{"compound": "trigonal Mo3 Nb4 W2", "space_group": "P-3m1", "method": "LDA", "density of states within about 0.2 eV of the Fermi energy [states/eV per atom]": 0.520}
{"compound": "LiBeP", "space_group": "P63/mmc", "method": "MACE-MPA-0 (machine-learned potential)", "E_f [eV atom⁻¹]": 0.0}
{"compound": "triclinic As2 Cd1 Mg1 P2 Sn2", "space_group": "P1", "system": "+3% axial strain along [100] at fixed cross-section", "method": "PET-OMat-S (machine-learned potential)", "lowest zone-center optical phonon frequency (negative if imaginary) [cm⁻¹]": 59.55}
{"compound": "monoclinic Ca2 Co3 Cu3 La3 Li1", "space_group": "C2", "method": "r2SCAN", "theoretical density [g/cm^3]": 5.571, "mean distance to the closest neighbouring atom [Å]": 2.614, "unit-cell edge length a [Å]": 8.629, "unit-cell parameter b [Å]": 11.36, "lattice parameter c [Å]": 5.542, "β angle of the conventional unit cell [deg]": 107.0}
{"compound": "rhombohedral Nb1 V4", "space_group": "R-3m", "method": "LDA", "calculated electronic band gap [eV]": 0.0}
{"compound": "vacancy-ordered double perovskite cesium hexachloroplumbate(IV)", "space_group": "Fm-3m", "method": "AM05", "calculated electronic band gap [eV]": 1.6}
{"compound": "orthorhombic Be1 Cd3 Se2 Te2", "space_group": "Fmm2", "method": "PBEsol", "V/N [A^3/atom]": 28}
{"compound": "1T-platinum disulfide", "method": "r²SCAN+D3(BJ)", "V/N [A^3/atom]": 19, "experimental value": "volume 18.26 Å³/atom (diffraction)"}
{"compound": "tetragonal Be1 Hg2 Mg1 S4", "space_group": "I-42m", "method": "LDA", "E_f [eV atom⁻¹]": -0.8}
{"compound": "tetragonal Cs1 H4 K1 Rb2", "space_group": "P4/mmm", "system": "-3% (001) biaxial strain", "method": "PET-OMat-S (machine-learned potential)", "remark": "without LO-TO splitting", "highest-frequency Γ mode without LO–TO splitting [cm⁻¹]": 680}
{"compound": "TiTa7", "space_group": "P4/mmm", "system": "on the lattice of TiMo7", "method": "PBEsol", "remark": "without LO-TO splitting", "highest-frequency Γ mode without LO–TO splitting [cm⁻¹]": 262}
{"compound": "monoclinic Ge2 S1 Se3 Sn2", "space_group": "Pm", "method": "r²SCAN+rVV10", "distance from tin to the closest atom in its first coordination shell [Å]": 2.625, "longest Sn–neighbour distance in the first coordination sphere [Å]": 2.755}